Computed values

[DFT-PBEsol] MgZnY in P-62m: theoretical energy band gap = 0.00 eV
[DFT-HSE06] trigonal ordered Sn1.5Si1.5Pb in P3m1, constrained to the Sn3Ge2Si3 lattice: theoretical energy band gap = 0.00 eV
[rSCAN] rock-salt AgCl, [111] axis strained uniaxially by +1.6%: theoretical energy band gap = 1.37 eV [experiment: unstrained AgCl (Fm-3m): band gap 3.2 eV (298 K)]
[DFT-HSE06] Ga3NP2 in Imm2, +1.6% biaxial strain in the (001) plane, other dimensions held: theoretical energy band gap = 1.13 eV
[AM05] monoclinic CoNi5 in P2/m: theoretical energy band gap = 0.00 eV
[r2SCAN+rVV10] monoclinic Sr2AgAuO4 in C2/m, (100) in-plane biaxial strain of +0.5%: theoretical energy band gap = 1.12 eV
[HISS] monoclinic CsRb2NbSe3Te in Cm, [010] axis strained uniaxially by +2%: theoretical energy band gap = 2.93 eV
[DFT-HSE06] TiO2 in P3221: theoretical energy band gap = 5.06 eV [experiment: TiO2 (anatase, I41/amd): band gap 3.18 eV]
[DFT-HSE06] CuCd2InSe4 in Cm: theoretical energy band gap = 0.71 eV [experiment: CuCd2InSe4 (alloy, F-43m): band gap 1.05 eV]
[B1WC] orthorhombic Hg2CdTe3 in Imm2, constrained to the Hg2ZnTe3 lattice: theoretical energy band gap = 0.52 eV
[DD-r2SCANH] SNF in P-421c, at 1 GPa: theoretical energy band gap = 6.32 eV
[vdW-DF-cx] rhombohedral Na2Li2CaP2 in R-3m: theoretical energy band gap = 1.26 eV